{"formula": "PbSiN2", "sg": "I-42d, #122", "xc": "B3PW91", "average volume per atom [Å³ per atom]": 14}
{"formula": "intermetallic HfNbWAl9", "sg": "Fmm2, #42", "xc": "rev-vdW-DF2", "average volume per atom [Å³ per atom]": 16}
{"formula": "KNaCu2Se2", "sg": "P-3m1", "xc": "PET-OMAD-S+D3(BJ) (machine-learned potential)", "average volume per atom [Å³ per atom]": 20}
{"formula": "antifluorite Mg2Si", "case": "ε_biax = -1% in the (001) plane", "xc": "LDA", "average volume per atom [Å³ per atom]": 20, "lab value": "unstrained Mg2Si (Fm-3m): volume = 21.22 Å³/atom (diffraction)"}
{"formula": "AlB2P2Sb", "sg": "P3m1, #156", "xc": "SevenNet-l3i5 (machine-learned potential)", "average volume per atom [Å³ per atom]": 16}
{"formula": "BaMgAg2", "sg": "R-3m", "xc": "HSE06", "average volume per atom [Å³ per atom]": 29}
{"formula": "ScCuS2", "sg": "P3m1", "xc": "r²SCAN", "average volume per atom [Å³ per atom]": 18, "lab value": "volume = 18.40 Å³/atom (diffraction)"}
{"formula": "NaCl-type SrTe", "xc": "PBEsol", "average volume per atom [Å³ per atom]": 36}
{"formula": "Sr2N2H", "sg": "C2/c", "xc": "HISS", "average volume per atom [Å³ per atom]": 18}
{"formula": "CaLaNiCu", "sg": "Amm2", "xc": "r²SCAN", "average volume per atom [Å³ per atom]": 23}
{"formula": "V3S2", "sg": "I4/mmm", "case": "at 3 GPa", "xc": "BEEF-vdW", "average volume per atom [Å³ per atom]": 14}
{"formula": "1T-PtSe2", "case": "uniaxially strained by +0.5% along [11-20]", "xc": "LDA", "remark": "doubtful: it relaxed to a cell whose proportions differ from the given one's by over 8%", "average volume per atom [Å³ per atom]": 19, "lab value": "unstrained PtSe2 (P-3m1): volume = 20.18 Å³/atom (diffraction)"}
{"formula": "intermetallic Pt2CoAl3", "sg": "P4/mmm, #123", "case": "uniaxially strained by -1.5% along [110]", "xc": "HISS", "average volume per atom [Å³ per atom]": 13}
{"formula": "intermetallic MoNi", "sg": "P4/nmm, #129", "xc": "AM05", "average volume per atom [Å³ per atom]": 13}
{"formula": "gallium oxide GaO", "sg": "Imm2, #44", "xc": "r²SCAN", "average volume per atom [Å³ per atom]": 15}
{"formula": "magnesium zinc tungsten arsenide MgZn2WAs4", "sg": "I-42m, #121", "xc": "HISS", "average volume per atom [Å³ per atom]": 24}
{"formula": "cubic Laves phase Co2Nb", "case": "uniaxially strained by +1% along [111]", "xc": "PBEsol", "average volume per atom [Å³ per atom]": 12, "lab value": "unstrained Co2Nb (Fd-3m): volume = 12.95 Å³/atom (diffraction)"}
{"formula": "CaZnOS", "sg": "P63mc", "xc": "PET-MAD-S 1.6 (machine-learned potential)", "average volume per atom [Å³ per atom]": 17}
{"formula": "intermetallic La6InSn3", "sg": "Pmm2, #25", "xc": "r²SCAN", "remark": "doubtful: it relaxed to a cell whose proportions differ from the given one's by over 8%", "average volume per atom [Å³ per atom]": 33}
{"formula": "anti-B-sesquioxide-type Mg3N2", "xc": "r2SCAN+D4", "average volume per atom [Å³ per atom]": 11}
{"formula": "zirconium nickel phosphide ZrNiP", "sg": "P63/mmc, #194", "xc": "PBEsol", "average volume per atom [Å³ per atom]": 14}
{"formula": "Li3PSe3S", "sg": "Cm", "xc": "BEEF-vdW", "average volume per atom [Å³ per atom]": 22}
{"formula": "LiHSe", "sg": "Ama2", "xc": "PBEsol", "average volume per atom [Å³ per atom]": 18}
{"formula": "2H delafossite AlAgO2", "xc": "PET-OMat-S (machine-learned potential)", "average volume per atom [Å³ per atom]": 11, "lab value": "volume = 11.09 Å³/atom (diffraction)"}